DFT results

Sb₄Te₃ (space group R3m) / r2SCAN / lattice parameter a: 8.631 Å / lattice parameter c: 43.41 Å
MoMgN₂ (space group P6₃/mmc) / r2SCAN / lattice parameter a: 2.911 Å / lattice parameter c: 10.52 Å / ρ: 6.379 g cm⁻³ / average distance from each atom to its closest neighbor: 2.127 Å / average distance from Mo to its 6 nearest neighbors: 2.120 Å; vs lab value: a = 2.924 Å (powder XRD)
In₄Se₃S (space group Pmm2), tin substituting for indium (site 4 of 4), 1 of 16 replaced / r²SCAN+D3(BJ) / lattice parameter a: 4.001 Å / unit cell dimension b: 16.75 Å / lattice parameter c: 6.941 Å / mean distance between the dopant and its 4 nearest neighbours: 2.731 Å / ΔV_atom/V_atom: 0.860 %
fcc iridium, substitutional silver, dopant: Ag, 1.85% / r2SCAN / lattice parameter a: 3.848 Å / mean distance between the dopant and its 12 nearest neighbours: 2.760 Å / ΔV_atom/V_atom: 0.285 %
germanium (Ge) (space group P3̄m1) / r2SCAN / lattice parameter a: 3.995 Å / lattice parameter c: 6.594 Å
rutile vanadium(IV) oxide (space group P4₂/mnm), sulfur substituting for oxygen, 1 of 16 replaced / r2SCAN / lattice parameter a: 4.817 Å / lattice parameter c: 2.881 Å / mean distance between the dopant and its 3 nearest neighbours: 2.350 Å / ΔV_atom/V_atom: 13.06 %
Mn₂YO₆ (space group P3̄1m) / r2SCAN / lattice parameter a: 4.885 Å / lattice parameter c: 4.865 Å
GaIn₃Se₄ (space group Cm) / r²SCAN+D3(BJ) / lattice parameter a: 7.926 Å / unit cell dimension b: 33.47 Å / lattice parameter c: 3.952 Å
uranium trisilicide (USi₃) (space group Pm3̄m), hafnium substituting for uranium, dopant: Hf, 25% / r2SCAN / lattice parameter a: 3.986 Å / mean distance between the dopant and its 12 nearest neighbours: 2.790 Å / ΔV_atom/V_atom: -1.532 %
Sc4Pt2AuAg (space group R-3m) / r2SCAN / lattice parameter a: 4.711 Å / lattice parameter c: 23.18 Å
SnRu₂Zr (space group P4/mmm) / r2SCAN / lattice parameter a: 4.479 Å / lattice parameter c: 3.319 Å
GaCr₆Ge (space group Pm3̄) / r2SCAN / lattice parameter a: 4.541 Å / ρ: 8.056 g cm⁻³ / average distance from each atom to its closest neighbor: 2.335 Å / average distance from Ga to its 12 nearest neighbors: 2.539 Å